Relaxed structures from a DFT study of interstitial Ni in LiTaO3 (R3c)

They can include metastable forms and reference structures, such as a clean host or a free molecule. Learned potentials proposed many of the starting structures, and made any amorphous part.

A periodic cell (Li16NiO48Ta16, charge +1, atomic moments summing to 1 μB), relaxed in r2SCAN with forces of up to 0.27 eV/Å left:
81
Lattice="5.1374 -8.8982 0 -5.1374 -8.8982 0 -5.1374 -2.9661 -9.201" pbc="T T T"
Li -7.659 -16.276 -9.166
Li -5.093 -11.884 -9.156
Li -2.585 -16.274 -9.149
Ta -7.675 -10.378 -8.531
Ta -2.553 -10.353 -8.452
Ta -5.119 -5.967 -8.489
Ta -5.137 -14.831 -8.425
O -4.483 -4.416 -7.57
O -4.116 -16.14 -7.48
O -6.785 -15.032 -7.479
O -1.627 -15.046 -7.507
O -4.48 -13.281 -7.487
O -6.683 -11.653 -7.453
O -1.546 -11.71 -7.495
O -4.17 -10.571 -7.466
O -1.859 -8.856 -7.457
O -4.12 -7.282 -7.504
O -4.139 -19.477 -7.446
O -7.066 -8.9 -7.415
Li -5.071 -17.77 -6.874
Li -2.568 -13.359 -6.864
Li -7.699 -13.326 -6.941
Li -5.121 -8.914 -6.819
Ta -0.026 -11.936 -6.265
Ta -2.543 -16.269 -6.152
Ta -2.58 -7.452 -6.164
Ta -5.082 -11.876 -6.146
Li -7.593 -10.28 -5.774
O -3.378 -3.327 -5.416
O -3.577 -17.584 -5.198
O -3.192 -14.738 -5.198
O -0.972 -13.213 -5.204
O -3.44 -12.04 -5.179
O -5.757 -10.324 -5.212
O -3.564 -8.744 -5.184
O -6.054 -7.612 -5.166
O -0.923 -7.586 -5.172
O -3.214 -5.927 -5.172
O -6.058 -13.19 -5.137
O -0.513 -10.401 -5.107
Li -5.075 -14.799 -4.55
Li 0.017 -14.847 -4.508
Li -2.557 -10.363 -4.492
Ni 1.164 -11.094 -4.069
Ta -2.527 -4.541 -3.892
Ta -2.538 -13.33 -3.848
Ta -5.175 -8.915 -3.837
Ta -0.03 -8.773 -3.85
O -2.108 -2.875 -2.952
O -1.551 -14.653 -2.874
O 0.942 -13.581 -2.913
O -4.188 -13.523 -2.875
O -1.886 -11.796 -2.89
O -4.136 -10.23 -2.895
O -1.679 -9.071 -2.914
O -4.488 -7.377 -2.883
O 0.702 -7.288 -2.903
O -1.532 -5.787 -2.879
O -1.628 -17.967 -2.816
O 0.854 -10.027 -2.594
Li -2.583 -7.416 -2.301
Li -0.015 -2.945 -2.291
Li -2.533 -16.295 -2.247
Li -0.066 -11.923 -2.031
Ta 0.026 -14.834 -1.564
Ta -2.56 -10.384 -1.571
Ta 2.58 -10.361 -1.516
Ta 0.046 -5.912 -1.545
O -0.966 -16.138 -0.57
O -0.609 -13.283 -0.596
O -3.558 -11.716 -0.608
O 1.572 -11.686 -0.552
O -0.947 -10.589 -0.555
O -3.206 -8.842 -0.6
O -0.947 -7.255 -0.589
O -3.454 -6.114 -0.591
O 1.681 -6.104 -0.562
O -0.66 -4.396 -0.615
O -0.9 -1.714 -0.611
O 1.966 -8.825 -0.534
Li -5.13 -8.918 -0.051

A periodic cell (Li16NiO48Ta16, charge +2, net moment 2 μB), relaxed in DD-RSH-CAM with forces of up to 0.15 eV/Å left:
81
Lattice="5.1374 -8.8982 0 -5.1374 -8.8982 0 -5.1374 -2.9661 -9.201" pbc="T T T"
Li -7.682 -16.281 -9.193
Li -2.599 -16.297 -9.192
Ta -7.659 -10.357 -8.528
Ta -2.61 -10.335 -8.526
Ta -5.153 -5.974 -8.53
Ta -5.138 -14.819 -8.36
O -4.208 -19.449 -7.564
O -1.587 -11.693 -7.565
O -4.475 -4.406 -7.568
O -4.122 -16.118 -7.453
O -6.77 -15.047 -7.458
O -1.601 -15.05 -7.509
O -4.519 -13.287 -7.458
O -6.705 -11.639 -7.506
O -4.201 -10.6 -7.52
O -1.969 -8.86 -7.515
O -7.088 -8.837 -7.524
O -4.122 -7.217 -7.517
Li -5.153 -17.75 -6.916
Li -2.584 -13.362 -6.89
Li -7.67 -13.345 -6.914
Li -5.136 -8.888 -6.868
Ta 0.003 -11.857 -6.482
Ta -2.537 -16.335 -6.177
Ta -5.132 -11.815 -6.176
Ta -2.608 -7.42 -6.177
O -3.554 -17.59 -5.181
O -3.145 -14.76 -5.22
O -6.178 -13.125 -5.215
O -0.971 -13.078 -5.199
O -3.53 -12.065 -5.182
O -0.576 -10.395 -5.195
O -5.753 -10.31 -5.209
O -3.589 -8.71 -5.207
O -0.946 -7.667 -5.216
O -6.063 -7.634 -5.204
O -3.187 -5.898 -5.188
O -3.59 -3.178 -5.194
Li -5.132 -14.824 -4.669
Li -7.686 -10.369 -4.62
Li -2.582 -10.357 -4.616
Li -5.141 -5.937 -4.628
Ta -2.603 -13.372 -3.909
Ni -0.003 -11.849 -3.881
Ta -5.138 -8.887 -3.862
Ta -0.021 -8.846 -3.91
Ta -2.525 -4.446 -3.909
O -1.632 -18.033 -2.907
O -1.56 -14.608 -2.908
O -4.197 -13.551 -2.912
O 0.884 -13.436 -2.926
O -1.818 -11.821 -2.931
O 0.931 -10.291 -2.921
O -4.103 -10.174 -2.905
O -1.608 -9.121 -2.91
O 0.626 -7.363 -2.919
O -4.535 -7.343 -2.911
O -1.57 -5.737 -2.909
O -1.969 -2.92 -2.917
Li -2.544 -16.319 -2.314
Li -5.136 -11.826 -2.321
Li -2.597 -7.416 -2.31
Li 0.014 -11.854 -1.699
Ta -0.009 -14.805 -1.578
Ta -2.55 -10.376 -1.577
Ta 2.56 -10.387 -1.577
Ta -0.001 -5.924 -1.609
O 1.946 -8.836 -0.652
O -1.02 -16.095 -0.629
O -0.583 -13.293 -0.553
O -3.577 -11.676 -0.646
O -3.158 -8.847 -0.63
O -0.996 -7.217 -0.617
O -3.501 -6.145 -0.645
O 1.618 -6.135 -0.616
O -0.621 -4.406 -0.621
O -0.954 -1.715 -0.626
O 1.547 -11.642 -0.55
O -0.953 -10.62 -0.55
Li -5.137 -8.885 -0.293
Li 0.01 -8.914 -0.004

A periodic cell (Li16NiO48Ta16, charge +1, net moment 1 μB), relaxed in DD-RSH-CAM with forces of up to 0.14 eV/Å left:
81
Lattice="5.1374 -8.8982 0 -5.1374 -8.8982 0 -5.1374 -2.9661 -9.201" pbc="T T T"
Li -2.572 -16.299 -9.189
Ta -7.694 -10.37 -8.5
Ta -2.603 -10.331 -8.507
Ta -5.147 -5.964 -8.515
Ta -5.135 -14.82 -8.375
O -4.208 -19.508 -7.565
O -1.574 -11.654 -7.561
O -4.131 -16.134 -7.474
O -1.624 -15.085 -7.532
O -6.774 -15.028 -7.473
O -4.507 -13.289 -7.471
O -6.688 -11.658 -7.522
O -4.202 -10.589 -7.511
O -7.101 -8.853 -7.518
O -1.959 -8.832 -7.518
O -4.118 -7.217 -7.514
O -4.491 -4.421 -7.547
Li -2.547 -13.359 -6.904
Li -7.69 -13.335 -6.912
Li -5.143 -8.879 -6.876
Li -0.006 -8.906 -6.909
Ta -0.034 -11.908 -6.352
Ta -2.555 -16.33 -6.171
Ta -5.135 -11.822 -6.177
Ta -2.591 -7.409 -6.171
O -1.098 -13.213 -5.367
O -3.568 -17.616 -5.205
O -3.207 -14.802 -5.211
O -6.169 -13.127 -5.215
O -3.532 -12.066 -5.191
O -5.753 -10.308 -5.211
O -0.594 -10.347 -5.225
O -3.583 -8.702 -5.208
O -6.071 -7.641 -5.208
O -0.946 -7.631 -5.21
O -3.192 -5.88 -5.2
O -3.543 -3.175 -5.215
Li -5.157 -5.943 -4.651
Li -5.134 -14.823 -4.612
Li -7.679 -10.364 -4.622
Li -2.584 -10.354 -4.613
Ta -2.59 -13.368 -3.919
Ni 0.013 -11.822 -3.871
Ta -5.13 -8.886 -3.862
Ta -0.011 -8.861 -3.902
Ta -2.54 -4.432 -3.899
O -1.603 -18.012 -2.888
O -1.544 -14.618 -2.933
O -4.194 -13.562 -2.932
O 0.908 -13.498 -2.923
O -1.885 -11.828 -2.947
O -4.101 -10.185 -2.918
O 1.023 -10.123 -2.863
O -1.618 -9.133 -2.919
O -4.517 -7.349 -2.913
O 0.609 -7.334 -2.932
O -1.567 -5.721 -2.912
O -1.973 -2.9 -2.915
Li -2.557 -16.304 -2.314
Li -5.129 -11.849 -2.313
Li -2.577 -7.418 -2.293
Li 0.034 -11.857 -1.739
Ta -0.001 -14.809 -1.587
Ta -2.553 -10.384 -1.584
Ta 2.574 -10.363 -1.562
Ta -0.003 -5.931 -1.602
O -1.025 -16.085 -0.629
O -0.58 -13.282 -0.578
O -3.574 -11.68 -0.64
O 1.552 -11.641 -0.564
O -0.938 -10.629 -0.582
O -3.159 -8.854 -0.638
O 1.958 -8.824 -0.617
O -1.011 -7.213 -0.627
O -3.507 -6.155 -0.633
O 1.622 -6.132 -0.619
O -0.612 -4.388 -0.639
O -0.931 -1.695 -0.604
Li -5.128 -8.867 -0.137
Li -2.549 -13.319 0.001
Li -0.003 -8.901 -0.014

A periodic cell (Li16NiO48Ta16, charge +4), relaxed in HSE06:
81
Lattice="5.1374 -8.8982 0 -5.1374 -8.8982 0 -5.1374 -2.9661 -9.201" pbc="T T T"
Li -7.675 -16.273 -9.192
Li -2.624 -16.312 -9.194
Li -5.115 -11.914 -9.195
Ta -7.642 -10.349 -8.535
Ta -2.638 -10.341 -8.533
Ta -5.146 -6.013 -8.537
Ta -5.142 -14.831 -8.367
O -4.238 -19.393 -7.541
O -1.579 -15.027 -7.488
O -1.638 -11.763 -7.538
O -6.75 -11.648 -7.484
O -4.231 -10.607 -7.521
O -1.953 -8.91 -7.495
O -7.07 -8.828 -7.524
O -4.115 -7.258 -7.52
O -4.407 -4.433 -7.54
O -4.105 -16.113 -7.441
O -6.771 -15.083 -7.447
O -4.543 -13.288 -7.448
Li -5.155 -17.678 -6.99
Li -7.602 -13.399 -6.98
Li -2.666 -13.423 -6.991
Li -5.14 -8.902 -6.854
Ta 0 -11.867 -6.623
Ta -2.515 -16.359 -6.175
Ta -5.136 -11.801 -6.172
Ta -2.634 -7.447 -6.175
O -3.552 -17.604 -5.166
O -3.109 -14.728 -5.233
O -6.236 -13.129 -5.227
O -3.539 -12.07 -5.158
O -5.782 -10.306 -5.203
O -3.591 -8.752 -5.198
O -0.929 -7.734 -5.228
O -6.04 -7.629 -5.197
O -3.192 -5.914 -5.173
O -0.85 -13.047 -5.088
O 1.448 -12.001 -5.089
O -0.606 -10.537 -5.086
Li -5.139 -14.832 -4.819
Li -2.542 -19.237 -4.58
Li -2.623 -10.385 -4.581
Li -5.11 -5.977 -4.585
Ni -0.003 -11.861 -3.976
Ta -2.634 -13.401 -3.89
Ta -5.142 -8.897 -3.864
Ta -0.016 -8.818 -3.888
Ta -2.5 -4.48 -3.887
O 0.803 -13.32 -2.999
O -1.667 -11.829 -2.998
O 0.858 -10.438 -2.994
O -1.651 -18.058 -2.905
O -1.591 -14.636 -2.886
O -4.212 -13.537 -2.885
O -4.087 -10.191 -2.901
O -1.609 -9.099 -2.891
O 0.657 -7.38 -2.889
O -4.54 -7.331 -2.91
O -1.59 -5.775 -2.883
O -1.942 -2.948 -2.899
Li -2.536 -16.365 -2.313
Li -5.116 -11.811 -2.324
Li -2.632 -7.424 -2.315
Li 0.002 -11.865 -1.724
Ta -0.051 -14.821 -1.559
Ta -2.532 -10.351 -1.561
Ta 2.578 -10.434 -1.56
Ta -0.002 -5.935 -1.589
O -3.56 -11.695 -0.662
O 1.927 -8.863 -0.668
O -3.506 -6.135 -0.66
O -1.02 -16.129 -0.621
O -0.608 -13.296 -0.551
Li -5.137 -8.903 -0.59
O -3.178 -8.851 -0.621
O -0.989 -7.243 -0.599
O 1.624 -6.133 -0.598
O -0.642 -4.421 -0.604
O -0.94 -1.717 -0.618
O 1.549 -11.678 -0.548
O -0.937 -10.616 -0.548

A periodic cell (Li16NiO48Ta16, charge +3, net moment 3 μB), relaxed in HSE06 with forces of up to 0.19 eV/Å left:
81
Lattice="5.1374 -8.8982 0 -5.1374 -8.8982 0 -5.1374 -2.9661 -9.201" pbc="T T T"
Li -7.679 -16.289 -9.198
Li -2.615 -16.314 -9.194
Li -5.12 -11.908 -9.193
Ta -7.646 -10.364 -8.537
Ta -2.622 -10.344 -8.526
Ta -5.161 -6.008 -8.538
Ta -5.142 -14.829 -8.357
O -4.222 -19.417 -7.554
O -4.434 -4.432 -7.561
O -1.602 -15.042 -7.499
O -4.514 -13.288 -7.456
O -6.723 -11.657 -7.494
O -1.616 -11.732 -7.543
O -4.221 -10.6 -7.52
O -1.955 -8.881 -7.509
O -7.075 -8.837 -7.525
O -4.124 -7.252 -7.517
O -4.125 -16.135 -7.446
O -6.778 -15.058 -7.448
Li -5.156 -17.721 -6.956
Li -7.643 -13.373 -6.921
Li -2.627 -13.399 -6.946
Li -5.145 -8.9 -6.864
Ta 0.015 -11.873 -6.567
Ta -2.528 -16.361 -6.179
Ta -5.124 -11.808 -6.174
Ta -2.629 -7.44 -6.174
O -3.549 -17.614 -5.17
O -3.145 -14.754 -5.231
O -6.19 -13.148 -5.226
O -0.936 -13.085 -5.161
O -3.524 -12.06 -5.168
O -5.776 -10.311 -5.206
O -3.588 -8.745 -5.2
O -0.935 -7.698 -5.223
O -6.048 -7.632 -5.202
O -3.2 -5.908 -5.182
O -3.603 -3.164 -5.178
O -0.583 -10.449 -5.15
Li -5.136 -14.83 -4.743
Li -7.687 -10.376 -4.63
Li -2.592 -10.374 -4.606
Li -5.135 -5.958 -4.613
Ta -2.629 -13.405 -3.904
Ni -0.016 -11.875 -3.927
Ta -5.143 -8.895 -3.857
Ta -0.027 -8.836 -3.898
Ta -2.498 -4.466 -3.908
O 0.848 -13.374 -2.955
O -1.647 -18.039 -2.902
O -1.574 -14.632 -2.897
O -4.219 -13.546 -2.901
O -1.773 -11.833 -2.944
O 0.895 -10.36 -2.935
O -4.107 -10.192 -2.897
O -1.619 -9.112 -2.9
O 0.652 -7.373 -2.905
O -4.531 -7.333 -2.914
O -1.583 -5.773 -2.9
O -1.948 -2.935 -2.913
Li -2.543 -16.346 -2.305
Li -5.132 -11.824 -2.32
Li -2.616 -7.427 -2.317
Li 0.001 -11.856 -1.7
Ta -0.023 -14.817 -1.562
Ta -2.546 -10.378 -1.569
Ta 2.559 -10.416 -1.568
Ta -0.003 -5.942 -1.607
O -3.572 -11.701 -0.652
O 1.934 -8.851 -0.656
O -3.495 -6.137 -0.653
O -1.014 -16.122 -0.622
O -0.604 -13.294 -0.555
O -3.176 -8.851 -0.625
O -0.988 -7.246 -0.608
O 1.628 -6.137 -0.611
O -0.639 -4.422 -0.615
O -0.947 -1.721 -0.623
O 1.547 -11.673 -0.55
O -0.944 -10.62 -0.547
Li -5.135 -8.907 -0.482

A periodic cell (Li16NiO48Ta16, charge +3, net moment 1 μB), relaxed in HSE06 with forces of up to 0.15 eV/Å left:
81
Lattice="5.1374 -8.8982 0 -5.1374 -8.8982 0 -5.1374 -2.9661 -9.201" pbc="T T T"
Li -7.684 -16.291 -9.197
Li -2.621 -16.313 -9.194
Li -5.123 -11.903 -9.197
Ta -7.653 -10.363 -8.538
Ta -2.617 -10.35 -8.526
Ta -5.16 -6.02 -8.537
Ta -5.145 -14.826 -8.364
O -4.422 -4.442 -7.568
O -4.231 -19.411 -7.548
O -1.6 -15.033 -7.494
O -4.514 -13.287 -7.46
O -6.723 -11.652 -7.5
O -1.602 -11.731 -7.538
O -4.217 -10.602 -7.521
O -1.949 -8.891 -7.504
O -7.082 -8.834 -7.526
O -4.127 -7.262 -7.516
O -4.121 -16.124 -7.447
O -6.777 -15.065 -7.448
Li -5.151 -17.716 -6.956
Li -7.63 -13.377 -6.93
Li -2.621 -13.39 -6.936
Li -5.149 -8.906 -6.863
Ta 0.042 -11.895 -6.563
Ta -2.532 -16.354 -6.172
Ta -5.125 -11.807 -6.176
Ta -2.628 -7.447 -6.175
O -3.561 -17.615 -5.178
O -3.129 -14.745 -5.227
O -6.177 -13.157 -5.225
O -3.522 -12.061 -5.171
O -5.773 -10.311 -5.206
O -3.587 -8.75 -5.195
O -0.933 -7.726 -5.224
O -6.048 -7.628 -5.203
O -3.195 -5.917 -5.183
O -3.555 -3.162 -5.219
O -0.89 -13.063 -5.123
O -0.584 -10.528 -5.072
Li -5.128 -14.844 -4.742
Li -7.684 -10.37 -4.64
Li -2.602 -10.383 -4.585
Li -5.131 -5.955 -4.611
Ta -2.62 -13.383 -3.886
Ni 0.015 -11.862 -3.949
Ta -5.15 -8.891 -3.858
Ta -0.021 -8.841 -3.884
Ta -2.503 -4.452 -3.925
O 0.817 -13.324 -2.996
O 0.888 -10.398 -2.964
O -1.655 -18.037 -2.904
O -1.585 -14.633 -2.891
O -4.218 -13.546 -2.898
O -1.811 -11.821 -2.924
O -4.117 -10.182 -2.887
O -1.615 -9.107 -2.891
O 0.652 -7.379 -2.901
O -4.532 -7.325 -2.919
O -1.588 -5.761 -2.901
O -1.941 -2.932 -2.919
Li -2.547 -16.346 -2.304
Li -5.13 -11.824 -2.321
Li -2.62 -7.421 -2.32
Li -0.017 -11.853 -1.72
Ta -0.035 -14.808 -1.572
Ta -2.55 -10.385 -1.565
Ta 2.562 -10.424 -1.573
Ta -0.005 -5.937 -1.604
O 1.931 -8.858 -0.66
O -3.501 -6.127 -0.663
O -1.015 -16.115 -0.63
O -0.609 -13.292 -0.556
O -3.579 -11.704 -0.647
O 1.543 -11.676 -0.558
O -3.183 -8.845 -0.622
O -0.995 -7.241 -0.612
O 1.619 -6.139 -0.605
O -0.653 -4.421 -0.615
O -0.949 -1.724 -0.621
O -0.948 -10.615 -0.544
Li -5.141 -8.904 -0.483

A periodic cell (Li16NiO48Ta16), relaxed in HSE06 with forces of up to 0.22 eV/Å left:
81
Lattice="5.1374 -8.8982 0 -5.1374 -8.8982 0 -5.1374 -2.9661 -9.201" pbc="T T T"
Li -5.072 -11.889 -9.2
Li -2.545 -7.435 -9.155
Li 0 -11.897 -9.069
Ta -7.676 -10.38 -8.537
Ta -5.085 -5.916 -8.451
Ta -5.157 -14.827 -8.437
Ta -2.541 -10.381 -8.44
O -1.925 -8.784 -7.551
O -4.131 -16.113 -7.488
O -1.633 -15.054 -7.526
O -6.782 -15.003 -7.483
O -4.494 -13.278 -7.496
O -1.516 -11.661 -7.47
O -4.157 -10.584 -7.455
O -4.125 -7.242 -7.483
O -4.554 -4.385 -7.481
O -4.117 -19.472 -7.412
O -6.694 -11.635 -7.431
O -7.07 -8.9 -7.422
Li -5.129 -17.76 -6.9
Li -2.514 -13.321 -6.889
Li -2.63 -4.413 -6.904
Li -5.1 -8.906 -6.841
Ta -2.54 -16.253 -6.186
Ta -5.094 -11.892 -6.15
Ta -2.555 -7.448 -6.158
Ta -0.007 -11.759 -6.078
Li -7.581 -10.233 -5.818
O -0.863 -10.162 -5.37
O -3.375 -3.283 -5.359
O -3.605 -17.551 -5.259
O -3.158 -14.734 -5.207
O -3.471 -12.056 -5.165
O -5.744 -10.326 -5.215
O -3.588 -8.702 -5.188
O -6.084 -7.62 -5.162
O -0.933 -7.576 -5.192
O -3.2 -5.912 -5.184
O -6.063 -13.186 -5.127
O -0.965 -13.118 -5.146
Li -2.632 -10.32 -4.577
Li 0.026 -14.822 -4.538
Li 0.08 -6.003 -4.524
Ta -0.012 -8.959 -3.953
Ni 1.495 -11.123 -3.918
Ta -2.516 -4.564 -3.881
Ta -2.546 -13.339 -3.845
Ta -5.19 -8.917 -3.841
O -1.548 -14.651 -2.875
O -4.184 -13.565 -2.887
O 0.962 -13.624 -2.906
O -1.92 -11.826 -2.855
O -4.144 -10.216 -2.89
O -1.66 -9.139 -2.93
O -4.5 -7.391 -2.881
O 0.603 -7.355 -2.95
O -1.557 -5.807 -2.859
O -2.01 -2.954 -2.851
O -1.627 -17.985 -2.82
O 0.906 -10.025 -2.62
Li -2.557 -7.466 -2.382
Li 2.524 -7.429 -2.284
Li 0.02 -2.994 -2.208
Li -0.076 -11.953 -2.08
Ta 0.018 -14.858 -1.563
Ta -2.554 -10.374 -1.582
Ta 0.052 -5.965 -1.576
Ta 2.609 -10.386 -1.507
O -0.588 -13.283 -0.608
O -3.556 -11.681 -0.586
O 1.577 -11.673 -0.553
O -0.941 -10.593 -0.579
O -3.196 -8.847 -0.585
O -0.955 -7.267 -0.568
O 1.676 -6.174 -0.613
O -3.466 -6.123 -0.576
O -0.591 -4.417 -0.615
O -0.89 -1.699 -0.578
O -0.949 -16.131 -0.549
O 2.002 -8.849 -0.517
Li -2.529 -4.4 -0.013

A periodic cell (Li16NiO48Ta16, charge +4), relaxed in DD-RSH-CAM with forces of up to 0.26 eV/Å left:
81
Lattice="5.1374 -8.8982 0 -5.1374 -8.8982 0 -5.1374 -2.9661 -9.201" pbc="T T T"
Ta -7.64 -10.345 -8.537
Ta -2.642 -10.341 -8.535
Ta -5.144 -6.016 -8.539
Ta -5.141 -14.831 -8.372
O -4.231 -19.411 -7.54
O -1.568 -15.043 -7.488
O -1.626 -11.749 -7.538
O -6.741 -11.631 -7.485
O -4.22 -10.623 -7.519
O -1.971 -8.913 -7.495
O -7.089 -8.83 -7.521
O -4.107 -7.241 -7.518
O -4.426 -4.43 -7.538
O -4.1 -16.097 -7.437
O -6.758 -15.096 -7.442
O -4.559 -13.294 -7.442
Li -5.157 -17.677 -6.998
Li -7.601 -13.396 -6.988
Li -2.663 -13.424 -7
Li -5.139 -8.901 -6.861
Ta 0 -11.866 -6.618
Ta -2.518 -16.359 -6.175
Ta -5.134 -11.802 -6.173
Ta -2.633 -7.444 -6.175
O -3.562 -17.589 -5.163
O -3.085 -14.729 -5.227
O -6.249 -13.108 -5.223
O -3.545 -12.086 -5.155
O -5.761 -10.311 -5.199
O -3.598 -8.732 -5.196
O -0.94 -7.755 -5.223
O -6.054 -7.646 -5.194
O -3.176 -5.914 -5.169
O -0.836 -13.026 -5.07
O 1.421 -12.001 -5.071
O -0.595 -10.561 -5.068
Li -5.139 -14.83 -4.804
Li -2.622 -10.383 -4.596
Li -7.678 -10.341 -4.593
Li -5.113 -5.976 -4.598
Ni -0.004 -11.862 -3.98
Ta -2.621 -13.397 -3.891
Ta -5.142 -8.898 -3.865
Ta -0.02 -8.832 -3.89
Ta -2.509 -4.469 -3.888
O 0.794 -13.299 -3.01
O -1.643 -11.833 -3.009
O 0.842 -10.458 -3.005
O -1.642 -18.073 -2.905
O -1.587 -14.626 -2.884
O -4.193 -13.553 -2.883
O -4.078 -10.177 -2.901
O -1.602 -9.109 -2.887
O 0.633 -7.39 -2.887
O -4.557 -7.332 -2.909
O -1.586 -5.751 -2.882
O -1.953 -2.951 -2.896
Li -2.546 -16.368 -2.323
Li -5.108 -11.816 -2.335
Li -2.629 -7.411 -2.324
Li 0.005 -11.862 -1.723
Ta -0.055 -14.819 -1.564
Ta 2.579 -10.437 -1.564
Ta -2.53 -10.348 -1.566
Ta -0.002 -5.934 -1.594
O -3.565 -11.678 -0.662
O 1.943 -8.868 -0.668
O -3.518 -6.147 -0.66
O -1.025 -16.116 -0.62
Li -5.137 -8.901 -0.552
O -3.166 -8.854 -0.618
O -0.999 -7.225 -0.599
O 1.613 -6.15 -0.598
O -0.622 -4.423 -0.602
O -0.949 -1.727 -0.616
O -0.592 -13.301 -0.548
O 1.544 -11.662 -0.546
O -0.949 -10.629 -0.544
Li -2.539 -13.308 0
Li 2.516 -13.345 -0.003
Li 0.02 -8.945 -0.004

A periodic cell (Li16NiO48Ta16, charge +4), relaxed in DD-RSH-CAM with forces of up to 0.14 eV/Å left:
81
Lattice="5.1374 -8.8982 0 -5.1374 -8.8982 0 -5.1374 -2.9661 -9.201" pbc="T T T"
Li -7.666 -16.266 -9.194
Li -2.635 -16.308 -9.196
Li -5.113 -11.926 -9.198
Ta -7.637 -10.349 -8.54
Ta -2.64 -10.337 -8.538
Ta -5.148 -6.018 -8.543
Ta -5.142 -14.831 -8.368
O -4.235 -19.401 -7.561
O -1.631 -11.759 -7.56
O -4.413 -4.432 -7.563
O -1.571 -15.037 -7.484
O -6.745 -11.636 -7.48
O -4.215 -10.623 -7.514
O -1.964 -8.913 -7.489
O -7.092 -8.833 -7.517
O -4.108 -7.237 -7.513
O -4.097 -16.094 -7.435
O -6.758 -15.099 -7.44
O -4.563 -13.291 -7.442
Li -5.151 -17.662 -7.011
Li -7.589 -13.41 -7
Li -2.681 -13.428 -7.012
Li -5.14 -8.902 -6.857
Ta 0.002 -11.869 -6.672
Ta -2.515 -16.349 -6.17
Ta -5.143 -11.805 -6.168
Ta -2.626 -7.451 -6.17
O -3.559 -17.581 -5.158
O -3.082 -14.722 -5.224
O -6.254 -13.109 -5.218
O -0.864 -13.066 -5.156
O -3.554 -12.086 -5.151
O -0.618 -10.514 -5.154
O -5.767 -10.308 -5.2
O -3.598 -8.738 -5.195
O -0.936 -7.76 -5.219
O -6.048 -7.642 -5.194
O -3.171 -5.921 -5.165
O -3.668 -3.107 -5.156
Li -5.139 -14.832 -4.836
Li -2.534 -19.217 -4.577
Li -2.647 -10.387 -4.577
Li -5.097 -5.995 -4.582
Ta -2.662 -13.385 -3.854
Ni -0.003 -11.862 -3.928
Ta -5.142 -8.898 -3.867
Ta 0.012 -8.801 -3.851
Ta -2.5 -4.511 -3.852
O 0.853 -13.391 -2.97
O -1.753 -11.836 -2.972
O 0.893 -10.359 -2.968
O -1.635 -18.063 -2.898
O -1.583 -14.609 -2.886
O -4.228 -13.548 -2.873
O -4.09 -10.175 -2.895
O -1.59 -9.12 -2.89
O 0.656 -7.36 -2.877
O -4.553 -7.343 -2.903
O -1.572 -5.784 -2.872
O -1.97 -2.954 -2.899
Li -2.522 -16.358 -2.319
Li -5.13 -11.803 -2.331
Li -2.632 -7.439 -2.322
Li 0.002 -11.865 -1.718
Ta -0.034 -14.816 -1.567
Ta -2.538 -10.368 -1.569
Ta 2.565 -10.421 -1.567
Ta -0.002 -5.935 -1.569
O -3.575 -11.687 -0.656
O 1.942 -8.855 -0.661
O -3.506 -6.151 -0.653
O -1.025 -16.112 -0.625
Li -5.137 -8.902 -0.622
O -3.161 -8.854 -0.625
O -0.987 -7.237 -0.592
O 1.618 -6.134 -0.591
O -0.638 -4.426 -0.596
O -0.952 -1.731 -0.622
O -0.585 -13.299 -0.545
O 1.539 -11.656 -0.543
O -0.952 -10.636 -0.542

A periodic cell (Li16NiO48Ta16, charge +3, net moment 1 μB), relaxed in DD-RSH-CAM with forces of up to 0.11 eV/Å left:
81
Lattice="5.1374 -8.8982 0 -5.1374 -8.8982 0 -5.1374 -2.9661 -9.201" pbc="T T T"
Li -2.623 -16.314 -9.199
Li -5.124 -11.902 -9.199
Ta -7.647 -10.359 -8.542
Ta -2.612 -10.36 -8.524
Ta -5.159 -6.022 -8.538
Ta -5.148 -14.824 -8.369
O -4.443 -4.443 -7.567
O -4.219 -19.416 -7.545
O -1.59 -15.044 -7.494
O -4.537 -13.289 -7.46
O -1.583 -11.719 -7.528
O -6.715 -11.633 -7.498
O -4.202 -10.62 -7.52
O -1.967 -8.893 -7.51
O -7.097 -8.832 -7.526
O -4.122 -7.248 -7.514
O -4.114 -16.101 -7.443
O -6.766 -15.078 -7.442
Li -5.149 -17.699 -6.983
Li -2.631 -13.387 -6.951
Li -7.633 -13.368 -6.926
Li -5.15 -8.91 -6.876
Ta 0.067 -11.888 -6.564
Ta -2.532 -16.347 -6.174
Ta -5.125 -11.813 -6.176
Ta -2.63 -7.45 -6.178
O -3.568 -17.594 -5.174
O -3.102 -14.738 -5.223
O -6.174 -13.143 -5.217
O -3.528 -12.08 -5.174
O -5.755 -10.317 -5.206
O -3.595 -8.733 -5.193
O -0.942 -7.748 -5.225
O -6.061 -7.643 -5.202
O -3.176 -5.927 -5.177
O -3.558 -3.181 -5.231
O -0.875 -13.034 -5.095
O -0.579 -10.515 -5.091
Li -5.125 -14.838 -4.752
Li -7.685 -10.375 -4.647
Li -2.607 -10.385 -4.588
Li -5.128 -5.954 -4.603
Ta -2.627 -13.373 -3.874
Ni 0.018 -11.854 -3.933
Ta -5.153 -8.892 -3.864
Ta -0.022 -8.835 -3.885
Ta -2.509 -4.453 -3.926
O 0.833 -13.348 -2.982
O 0.876 -10.399 -2.971
O -1.651 -18.054 -2.908
O -1.582 -14.614 -2.889
O -4.212 -13.558 -2.891
O -1.831 -11.822 -2.918
O -4.118 -10.163 -2.88
O -1.607 -9.12 -2.894
O 0.635 -7.383 -2.895
O -4.554 -7.331 -2.917
O -1.582 -5.744 -2.9
O -1.958 -2.936 -2.917
Li -2.545 -16.342 -2.31
Li -5.135 -11.824 -2.328
Li -2.621 -7.418 -2.327
Li -0.023 -11.858 -1.718
Ta -0.031 -14.809 -1.576
Ta -2.553 -10.383 -1.57
Ta 2.566 -10.428 -1.575
Ta -0.008 -5.939 -1.6
O 1.951 -8.866 -0.658
O -3.511 -6.143 -0.659
O -1.018 -16.105 -0.63
O -0.594 -13.297 -0.552
O -3.587 -11.687 -0.641
O 1.537 -11.66 -0.555
O -3.171 -8.848 -0.619
O -1.002 -7.231 -0.61
O 1.608 -6.161 -0.604
O -0.636 -4.428 -0.607
O -0.959 -1.738 -0.625
O -0.961 -10.627 -0.543
Li -5.14 -8.905 -0.487
Li -2.547 -13.331 -0.004
